Calculations on Tl2HgSiSe4 in I-42m (-1.5% biaxial strain in the (100) plane) with HSE06 yield a volume of 27.6 Å³ per atom.
With LDA, we obtain for TaVSn$_{2}$ in I4mm, #107 (remark: without LO-TO splitting) a highest zone-center phonon frequency of 232 cm⁻¹.
With PBE0, we obtain for Mg$_{2}$SeTe in P3m1, #156 (under +4.5% shear between [0001] and [1-100]) a calculated band gap of 3.26 eV.
With HSEsol, we obtain for SrAl2H2 in P-3m1 a calculated band gap of 0.00 eV.
With GGA-PBEsol, we obtain for Ba$_{3}$Al$_{2}$Zn in P4/mmm, #123 a lowest optical phonon at the zone centre (negative if imaginary) of 54.52 cm⁻¹.
With LDA, we obtain for BaCa$_{3}$Se$_{4}$ in P4/mmm, #123 (at a pressure of 2 GPa) a volume of 26.4 Å³ per atom.
Calculations on 15R-zinc sulfide in R3m, #160 with PET-OMAD-S (machine-learned potential) yield a volume of 19.2 Å³ per atom. In experiments on it, the volume is 19.85 Å³/atom (15-layer polytype, diffraction).
With r2SCAN+rVV10+SOC, we obtain for InGa$_{3}$P$_{3}$Sb in P3m1, #156 a volume of 23.4 Å³ per atom.
With v2-sregTM, we obtain for ZnGaSnBi3 in C2 a calculated band gap of 0.00 eV.
Calculations on Ba$_{2}$Rh$_{2}$Si$_{3}$Ge$_{3}$ in C2, #5 (-2.25% strain along the [001] axis, no transverse cell relaxation) with PET-OMAD-S (machine-learned potential) yield an energy relative to the unstrained cell of 4.658 meV/atom and a uniaxial stress, positive in tension of -3.434 GPa.
With PET-OMAD-S (machine-learned potential), we obtain for Y$_{2}$AuGe in Amm2, #38 (remark: without LO-TO splitting) a highest zone-center phonon frequency of 190 cm⁻¹.
With HSE06, we obtain for RbK₂LaBr₆ in R3, rhombohedral (constrained to the RbK₂LaI₆ lattice) a calculated band gap of 5.37 eV.
With PET-MAD-S 1.6 (machine-learned potential), we obtain for LiZr$_{3}$ in Cmcm, #63 a formation energy of 0.17 eV per atom.
With r2SCAN+D3(BJ), we obtain for In$_{3}$Ga$_{5}$N$_{8}$ in P3m1, #156 a mean electron effective mass of 0.11 electron masses.
Calculations on SnTeSe$_{4}$ in C2/m, #12 with rVV10 yield a bulk modulus of 33 GPa.
Calculations on LiTiCu$_{4}$ in F-43m, #216 with HSE06 yield a volume of 13.4 Å³ per atom.
Calculations on In2Ga5Sb4As3 in Cm with GGA-PBEsol yield a lowest optical phonon at the zone centre (negative if imaginary) of 36.10 cm⁻¹.
Calculations on Ga4AlBN6 in R3 with r2SCAN+D4 yield a lowest optical phonon at the zone centre (negative if imaginary) of 166.2 cm⁻¹, a mean electronic relative permittivity of 5.137, a long-wavelength refractive index (mean over directions) of 2.266 and a birefringence (extraordinary less ordinary index) of 0.059.
Calculations on MnFe$_{2}$Si in Fm-3m, #225 (biaxially strained by +1.6% in the (110) plane) with r²SCAN (remark: doubtful; without LO-TO splitting) yield a highest zone-center phonon frequency of 345 cm⁻¹.
With GGA-PBEsol, we obtain for palladium (biaxially strained by +0.75% in the (111) plane) a resistivity times mean free path, ρλ (in the basal plane) of 4.181 10⁻¹⁶ Ω m², a resistivity times mean free path, ρλ (along c) of 3.723 10⁻¹⁶ Ω m², an energy relative to the unstrained cell of 1.511 meV/atom and a mean in-plane stress, positive in tension of 2.165 GPa.
Calculations on barium oxide in F-43m, #216 with evGW0@PBEsol yield a calculated smallest direct gap of 4.979 eV. In experiments on BaO (NaCl type, Fm-3m), the smallest direct gap is 3.98 eV (single crystal, 2 K, direct gap at X point).
With r²SCAN, we obtain for YScInN3 in P3m1 (-2% biaxial strain in the (0001) plane) a calculated smallest direct gap of 2.234 eV.
Calculations on BaSrPb$_{2}$O$_{6}$ in Imm2, #44 with GGA-PBEsol yield a mean electron effective mass of 0.45 electron masses.
Calculations on RbTaSCl4 in C2 with GGA-PBEsol yield a volume of 27.6 Å³ per atom.
With PET-OMat-S (machine-learned potential), we obtain for Ba$_{2}$Rh$_{2}$Zn in R-3m, #166 (biaxially strained by -0.8% in the (0001) plane) an energy relative to the unstrained cell of 1.207 meV/atom and a mean in-plane stress, positive in tension of -0.733 GPa.
Calculations on Pt$_{7}$Ni$_{2}$ in P-31m, #162 (at a pressure of 7.5 GPa) with HSEsol yield a net magnetic moment of 0.48 μB per atom.
Calculations on SrCa$_{2}$As$_{2}$ in P-3m1, #164 with r2SCAN+D3(BJ)-ATM (remark: without LO-TO splitting) yield a highest zone-center phonon frequency of 223 cm⁻¹.
Calculations on BeCdSi$_{2}$As$_{4}$ in I-4, #82 (-2.25% axial strain in the [001] direction) with HSE06 (remark: without LO-TO splitting) yield a highest zone-center phonon frequency of 480 cm⁻¹.
Calculations on ditantalum nitride in P6$_{3}$/mmc, #194 with TM yield a formation energy of -0.75 eV per atom. As measured, Ta2N (hexagonal L'3, P63/mmc) has a formation enthalpy of -64.7 kcal/mol, or -0.935 eV/atom (298 K).
With MACE-MPA-0+D3(BJ) (machine-learned potential), we obtain for Ba$_{2}$LaTaSe$_{6}$ in R-3, #148 a bulk modulus of 55 GPa.
Calculations on Sr$_{2}$CAs$_{2}$ClBr in Cm, #8 (-1.5% axial strain in the [010] direction) with HSE06 yield a longest distance from C to its first shell of neighbours of 1.749 Å and a mean transverse strain of 0.512 %.
Calculations on TaAlIr$_{3}$ in Cmcm, #63 with r²SCAN (remark: without LO-TO splitting) yield a highest zone-center phonon frequency of 340 cm⁻¹.